δ-NbN, at 5 GPa | WC (remark: doubtful) | average DOS within approximately ±0.2 eV of the Fermi level: 0.444 states/eV per atom
PdAu [R-3m], +1.5% biaxial strain in the (0001) plane | BLYP | average DOS within approximately ±0.2 eV of the Fermi level: 0.679 states/eV per atom | average Fermi velocity: 4.663 10⁵ m/s | strain energy Es: 3.465 meV atom⁻¹ | average in-plane stress (tensile positive): 1.943 GPa
RuPt2Ni2Si4 [P3m1] | rSCAN | average DOS within approximately ±0.2 eV of the Fermi level: 0.392 states/eV per atom
AuCu [P-6m2] | MS2 | average DOS within approximately ±0.2 eV of the Fermi level: 0.307 states/eV per atom | average Fermi velocity: 11.08 10⁵ m/s
W | GGA-PBE | average DOS within approximately ±0.2 eV of the Fermi level: 0.448 states/eV per atom | average Fermi velocity: 7.875 10⁵ m/s | shear modulus (VRH average): 149.0 GPa | VRH-averaged elastic modulus E: 384.1 GPa | elastic stiffness constant C11: 514.6 GPa | elastic stiffness constant C12: 197.5 GPa [experimental value: shear modulus = 153 GPa (bcc), Young's modulus = 407 GPa (wire), C11 = 523.3 GPa (single crystal, 298 K), C12 = 198 GPa (bcc)]
epsilon-Fe, strained +1.12% in shear between [1-100] and [11-20] | r²SCAN | average DOS within approximately ±0.2 eV of the Fermi level: 1.115 states/eV per atom | average Fermi velocity: 3.980 10⁵ m/s
L10 MnPd [P4/mmm] | r²SCAN (remark: not the ground state; doubtful) | average DOS within approximately ±0.2 eV of the Fermi level: 0.274 states/eV per atom
Zr2V3Ni [R-3m] | GGA-PBE | average DOS within approximately ±0.2 eV of the Fermi level: 1.139 states/eV per atom
HfTiCSi [R3m], (0001)-plane biaxial strain: +1.5% | GGA-PBE | average DOS within approximately ±0.2 eV of the Fermi level: 0.445 states/eV per atom | average Fermi velocity: 4.521 10⁵ m/s | strain energy Es: 4.329 meV atom⁻¹ | average in-plane stress (tensile positive): 3.337 GPa
ZrCuSi2 [P4/nmm], -3% biaxial strain in the (001) plane | GGA-PBE | average DOS within approximately ±0.2 eV of the Fermi level: 0.346 states/eV per atom
LuIn3 [Pm-3m] | GGA-PBEsol | average DOS within approximately ±0.2 eV of the Fermi level: 0.421 states/eV per atom
ordered In0.5GaAl0.5Se3 [R3], (0001)-plane biaxial strain: +0.8% | optB88-vdW (remark: doubtful) | average DOS within approximately ±0.2 eV of the Fermi level: 0.015 states/eV per atom
Ru2Ni2CuAl5 [P2/m], uniaxial strain ε = +1.2% along [001] | GGA-PBE | average DOS within approximately ±0.2 eV of the Fermi level: 0.344 states/eV per atom
AuCu3-type ScIn3 | GGA-PBEsol (remark: doubtful) | average DOS within approximately ±0.2 eV of the Fermi level: 0.516 states/eV per atom | average Fermi velocity: 5.744 10⁵ m/s
Fe4Co3Pd [Im-3m], lattice fixed to that of Fe4Co3Ni | r2SCAN+rVV10 | average DOS within approximately ±0.2 eV of the Fermi level: 0.702 states/eV per atom | spin polarization near EF: -64.15 % | largest single-site spin moment (m_max): 3.089 μB
Ge3C [P-4m2], uniaxial strain ε = +2% along [100] | optB86b-vdW | average DOS within approximately ±0.2 eV of the Fermi level: 0.135 states/eV per atom | strain energy Es: 2.476 meV atom⁻¹ | uniaxial tensile stress (negative in compression): 2.401 GPa
KHgCl3 [Pm-3m], lattice fixed to that of KCdCl3 | WC | average DOS within approximately ±0.2 eV of the Fermi level: 0.093 states/eV per atom
CdBi2 [I4122] | revPBE (remark: doubtful) | average DOS within approximately ±0.2 eV of the Fermi level: 0.109 states/eV per atom
TaMoN2 [P4/mmm] | WC (remark: doubtful) | average DOS within approximately ±0.2 eV of the Fermi level: 0.541 states/eV per atom | average Fermi velocity: 6.202 10⁵ m/s
rock-salt FeO | RPBE | average DOS within approximately ±0.2 eV of the Fermi level: 0.698 states/eV per atom | average Fermi velocity: 2.896 10⁵ m/s | spin polarization near EF: -99.06 % | largest single-site spin moment (m_max): 3.560 μB [experimental value: ordered moment = 4.03 μB (for Fe, for the composition Fe₀.₉₉O, at 8 K, by neutron diffraction, on a powder)]
CSi2 [P-3m1], uniaxial strain ε = -0.75% along [11-20] | GGA-PBEsol | average DOS within approximately ±0.2 eV of the Fermi level: 0.226 states/eV per atom | strain energy Es: 0.301 meV atom⁻¹ | uniaxial tensile stress (negative in compression): -0.977 GPa
MnCoAs [P4/nmm], (001)-plane biaxial strain: -1% | GGA-PBEsol | average DOS within approximately ±0.2 eV of the Fermi level: 0.356 states/eV per atom | spin polarization near EF: -29.12 % | largest single-site spin moment (m_max): 2.861 μB | strain energy Es: 2.284 meV atom⁻¹ | average in-plane stress (tensile positive): -2.703 GPa
Ag2MnSi [Fm-3m] | revPBE | average DOS within approximately ±0.2 eV of the Fermi level: 0.303 states/eV per atom | average Fermi velocity: 6.937 10⁵ m/s | spin polarization near EF: -25.56 % | largest single-site spin moment (m_max): 4.054 μB
CsTaTe3 [P63/mmc] | r2SCAN+rVV10 | average DOS within approximately ±0.2 eV of the Fermi level: 0.345 states/eV per atom